Computed values

Q: What does r2SCAN+rVV10 give for Rb<sub>2</sub>Sn<sub>2</sub>S<sub>3</sub> [#199]?
A: The bulk elastic modulus is 15 GPa.

Q: What does first-order quasi-harmonic phonons in HSE06 (with r2SCAN's k-mesh correction) give for ScSbO<sub>4</sub> [#65]?
A: The mean atomic volume at 300 K from the HSE06 hybrid functional with lattice vibrations included is 11.90 Å3/atom, the absolute ratio of negative- to positive-Grüneisen mode contributions to thermal expansion at 300 K (HSE06) is 11 %, the linear thermal expansion coefficient along the a axis at 300 K (HSE06) is 7.1 ppm/°C, the b-axis CTE (HSE06, 300 K) is 0.6 ppm/°C, the thermal expansion coefficient along the c axis at 300 K (HSE06) is 4.9 ppm/°C and the minimum linear thermal expansion coefficient over all directions at 300 K (HSE06) is 0.6 ppm/°C.

Task: estimate the r2SCAN result for Ta<sub>3</sub>MnFe<sub>8</sub>Al<sub>4</sub> [#221].
Answer: magnetic moment 0.00 Bohr magnetons per atom

Q: What does r2SCAN+rVV10 give for the (22-5) Mg<sub>2</sub>Cd<sub>8</sub>Sb<sub>3</sub>As<sub>17</sub> surface [#5] (remark: may be polar)?
A: The E<sub>surf</sub> is 0.66 J/m^2.

Task: estimate the HSE06 result for CaGa<sub>3</sub>N<sub>3</sub> [#160].
Answer: computed minimum direct band gap 2.46 eV and computed E<sub>g</sub>^SOC 2.46 eV

Q: What does r2SCAN give for Tm<sub>19</sub>S<sub>24</sub> [#12]?
A: The ρ is 6.91 g/cm³, the formation energy with respect to competing phases is 23 meV/atom and the N(E<sub>F</sub>) is 0.18 per eV per atom.

Task: estimate the an independent-particle absorption spectrum (r2SCAN, shifted to G0W0's gap) result for Mg<sub>19</sub>BeSe<sub>19</sub>S [#160] (gap: G0W0, wavelength: 589, thickness: 500).
Answer: computed optical absorption edge minus bandgap 1.91 eV, refractive index at 589 nm 2.38 and birefringence at a wavelength of 589 nm 0.013

Q: What does HSE06 give for AgGaTe2 [Pna21]?
A: The atomic volume is 30.9 Å3/atom.
When AgGaTe2 (I-42d) is measured, the volume is 29.51 Å³/atom (diffraction).

Task: estimate the anisotropic Eliashberg theory in r2SCAN result for Sc<sub>3</sub>TiB<sub>8</sub> [#191].
Answer: r2SCAN superconducting critical temperature from the anisotropic Eliashberg equations 0.0 K

Q: What does r2SCAN+rVV10 give for LiIn<sub>3</sub>GaP<sub>3</sub>TeS [#3]?
A: The maximum directional lattice thermal conductivity at 300 K from the Boltzmann transport equation with r2SCAN is 11.89 W m-1 K-1.

Q: What does r2SCAN give for Ba<sub>2</sub>SiSb<sub>4</sub> [#122]?
A: The shear modulus of elasticity is 17 GPa and the Young's modulus (Y) is 43 GPa.

Q: What does r2SCAN+rVV10 give for PbSnGeTe<sub>3</sub> [#8]?
A: The bulk elastic modulus is 35 GPa.